At the PBE+U level, NiO7P2Rb2 [#8] shows a magnetic moment of 0.2 μB per atom.
According to DFT (PBE), PtNiSi2 [Pmc21] (-2.25% biaxial strain in the (001) plane, other dimensions held) has a density of states at the Fermi level of 0.224 states/eV per atom, an energy relative to the unstrained cell of 18.16 meV/atom and a mean in-plane stress, positive in tension of -9.944 GPa.
At the PBE+U level, Ca3InMn2O8 [#25] shows a formation energy of -2.5 eV per atom.
At the DFT (PBE) level, Na3As-type rubidium arsenide (-1% biaxial strain in the (0001) plane) shows an energy relative to the unstrained cell of 0.744 meV/atom and a mean in-plane stress, positive in tension of -0.272 GPa.
At the DFT (PBEsol) level, a sheet of CuO2Sn (-0.75% biaxial strain in its plane) (remark: doubtful) shows a density of states within about 0.2 eV of the Fermi level of 0.229 states/eV per atom.
According to SevenNet-0 (machine-learned potential), Br2MnSb2V [#6] (remark: doubtful: it relaxed to a cell whose proportions differ from the given one's by over 8%) has a bulk modulus of 25 GPa.
According to SevenNet-0 (machine-learned potential), ordered Ga0.5Al0.5P [#160] (-4.5% biaxial strain in the (0001) plane, other dimensions held) has an energy relative to the unstrained cell of 53.10 meV/atom and a mean in-plane stress, positive in tension of -9.628 GPa.
According to r2SCAN meta-GGA, NbSi4W [#38] has a lattice constant a of 4.049 Å, a lattice constant b of 3.306 Å, a lattice constant c of 12.78 Å, a density of 7.556 g/cm³, a mean distance to the nearest neighbour of 2.592 Å and a shortest distance from Si to its first shell of neighbours of 2.562 Å.
Experimentally, unstrained FeNi (P4/mmm) has a volume of 11.49 Å³/atom (diffraction). At the DFT-LDA level, L10 FeNi [#123] (+3% uniaxial strain along [001]) shows a volume of 10 Å³ per atom.
At the HSE06 hybrid DFT level, Cu2GaInO4 [#51] (+4.5% uniaxial strain along [001]) shows a calculated smallest direct gap of 1.807 eV.
At the DFT (PBEsol) level, F6KRbRh [#216] (-0.75% uniaxial strain along [001]) shows a density of 3.832 g/cm³, a mean distance to the nearest neighbour of 2.158 Å, a shortest distance from Rb to its first shell of neighbours of 2.969 Å and a longest distance from Rb to its first shell of neighbours of 2.983 Å.
At the PET-OMAD-S (machine-learned potential) level, ordered Na0.5Li0.5S [#194] shows a volume of 19 Å³ per atom.
According to DFT (PBE), Co4HfSi4Zr [#12] (+0.75% uniaxial strain along [001]) has a longest distance from Si to its first shell of neighbours of 2.342 Å and a mean transverse strain of -0.209 %.
According to DFT-LDA, CoNi2Mn [P2/m] (remark: doubtful) has a volume of 10 Å³ per atom.
According to PBE+D3(BJ), B2In2N3P [#156] has a formation energy of 0.3 eV per atom.
At the revPBE level, C2SiZr [#186] shows a hole mass (harmonic mean over directions) of 0.219 m_e.
At the rigid-ion Morse (force field) level, alpha-PbO2-type SnO2 [Pbcn] (-2% biaxial strain in the (010) plane) shows an energy relative to the unstrained cell of 11.35 meV/atom and a mean in-plane stress, positive in tension of -7.779 GPa.
According to r²SCAN+rVV10, Au2Ge2Te5 [#164] (on the lattice of Ge2Ga2Te5) (remark: doubtful) has a density of states within about 0.2 eV of the Fermi level of 0.481 states/eV per atom.
In experiments on unstrained SrTiO3 (cubic perovskite, Pm-3m), the smallest direct gap is 3.75 eV (Γ-Γ). At the DFT-LDA level, cubic SrTiO3 [Pm-3m] (+0.75% biaxial strain in the (001) plane) shows a calculated smallest direct gap of 2.098 eV.
According to DFT (PBEsol), hexagonal niobium diboride (at 10 GPa) has a density of states within about 0.2 eV of the Fermi level of 0.327 states/eV per atom and a mean Fermi velocity of 8.453 10⁵ m/s.
In the lab, Mg0.5Zn0.5O (alloy, P63mc) shows a band gap of 4.5 eV (film). According to DFT (PBEsol), ordered Mg0.5Zn0.5O [#166] has a calculated smallest direct gap of 2.928 eV.
According to DFT (PBE), TaC (tantalum monocarbide) [#194] (started as NiAs type) has a density of states within about 0.2 eV of the Fermi level of 0.418 states/eV per atom, a mean Fermi velocity of 4.705 10⁵ m/s and an energy relative to the P-62m structure of -150.7 meV/atom.
At the DFT (PBE) level, ScCuOTe [Pmm2] (+1% biaxial strain in the (001) plane) shows a volume of 19 Å³ per atom.
At the PET-OMat-S (machine-learned potential) level, L12 Ag3Au [Pm-3m] (remark: without LO-TO splitting) shows a highest zone-center phonon of 152 cm⁻¹.